Computed values

Task: estimate the DFT-r2SCAN result for Ti2Pt3Ag (Pmma).
Answer: density ρ 13.86 g cm⁻³, decomposition energy (negative if stable) 90 meV/atom, cohesive energy 5.64 eV atom⁻¹ and density of states at the Fermi level 0.57 per eV per atom

Task: estimate the r2SCAN+rVV10 result for BiMnRhSe4 (Pnma).
Answer: largest site-resolved magnetic moment 4.23 Bohr magnetons, magnetisation μ_0M 0.00 T and energy of the lowest non-ferromagnetic order relative to the ferromagnetic state -13 meV per magnetic atom

Task: estimate the DFT-HSE06 result for cesium platinum iodide (Fm-3m).
Answer: calculated minimum vertical gap between the valence and conduction bands 1.18 eV
Experimentally, it has an optical gap of 1.3 eV (powder, UV-vis-NIR with integrating sphere).

Q: What does DFT-HSE06 give for ScMoO3 (P-1)?
A: The E_f is -2.65 eV atom⁻¹.

Task: estimate the DFT-r2SCAN result for Zn3MoO6 (P31m).
Answer: magnetic moment 0.00 μ_B/atom

Q: What does DFT-r2SCAN give for ZrMnSi (Pnma)?
A: The largest site-resolved magnetic moment is 3.23 Bohr magnetons, the magnetisation μ_0M is 0.00 T, the magnitude of the spin polarization at the Fermi level is 0.00 % and the energy of the lowest non-ferromagnetic order relative to the ferromagnetic state is -71 meV per magnetic atom.

Task: estimate the r2SCAN+DMFT at 600 K with U = 4.2 eV, J = 0.57 eV and a fixed double counting result for TiMnH (P4/mmm) (u: 4.2, j: 0.57, double counting: fixed, bands: r2scan, kelvin: 600).
Answer: magnetic-ion character at the poorer band edge in DMFT, set to 0 if gapless or if a wide band determines the gap 0.00 %

Task: estimate the DFT-r2SCAN result for Sr7Sn(BO3)6 (R-3).
Answer: density ρ 4.34 g cm⁻³, decomposition energy (negative if stable) -5 meV/atom and cohesive energy 6.21 eV atom⁻¹

Q: What does DFT-PBEsol give for L21 Fe2CrGa (Fm-3m)?
A: The modulus of elasticity in shear is 109 GPa and the Young's modulus E is 286 GPa.

Task: estimate the r2SCAN+rVV10 result for MoSi2O7 (Pnc2).
Answer: calculated minimum vertical gap between the valence and conduction bands 3.23 eV

Q: What does GW (G0W0 from r2SCAN) give for C2NF3 (Pnma)?
A: The calculated bandgap is 13.29 eV.

Q: What does DFT-r2SCAN give for SrAu2S2 (I41/amd)?
A: The magnetic moment is 0.00 μ_B/atom.

Q: What does r2SCAN+rVV10 give for PbAu2O5 (Cmcm)?
A: The largest site-resolved magnetic moment is 0.08 Bohr magnetons, the magnetisation μ_0M is 0.01 T and the magnitude of the spin polarization at the Fermi level is 68 %.

Q: What does r2SCAN+U give for MnScMoO4 (Imma)?
A: The largest site-resolved magnetic moment is 4.09 Bohr magnetons, the magnetisation μ_0M is 0.00 T and the energy of the lowest non-ferromagnetic order relative to the ferromagnetic state is -82.3 meV per magnetic atom.

Task: estimate the DFT-r2SCAN result for the (010) face of Li2Mn2GeO5 (Imm2).
Answer: E_surf 0.69 J m⁻²

Q: What does DFT-r2SCAN give for Sr2HfVC2N2 (P63/mmc)?
A: The magnetic moment is 0.00 μ_B/atom.

Q: What does DFT-PBEsol give for CoPdAu6 (Fm-3m)?
A: The magnetic moment is 0.00 μ_B/atom.

Task: estimate the r2SCAN+rVV10 result for La2Zn2S5 (Pbam) (no spin).
Answer: calculated bandgap 1.53 eV

Q: What does DFT-r2SCAN give for LiTa3N4 (Pnnm)?
A: The density ρ is 12.48 g cm⁻³, the decomposition energy (negative if stable) is 8 meV/atom, the cohesive energy is 6.95 eV atom⁻¹ and the density of states at the Fermi level is 0.05 per eV per atom.

Q: What does DFT-r2SCAN give for YTiN (Cmm2)?
A: The density ρ is 5.13 g cm⁻³, the decomposition energy (negative if stable) is 41 meV/atom, the cohesive energy is 5.87 eV atom⁻¹ and the density of states at the Fermi level is 0.47 per eV per atom.

Task: estimate the r2SCAN+rVV10 result for ZnGe2P2 (F222).
Answer: density ρ 4.46 g cm⁻³, decomposition energy (negative if stable) 22 meV/atom and cohesive energy 3.58 eV atom⁻¹

Task: estimate the r2SCAN+rVV10 result for CoGaSe3 (P1) (remark: the magnetic order is undecided).
Answer: largest site-resolved magnetic moment 2.38 Bohr magnetons, magnetisation μ_0M 0.06 T and magnitude of the spin polarization at the Fermi level 59 %

Q: What does DFT-r2SCAN give for Sb2O3 (Fd-3m)?
A: The magnetic moment is 0.00 μ_B/atom.

Q: What does r2SCAN+rVV10 give for Cu2ReCl6 (P-31c)?
A: The average volume per atom is 21.7 Å³/atom.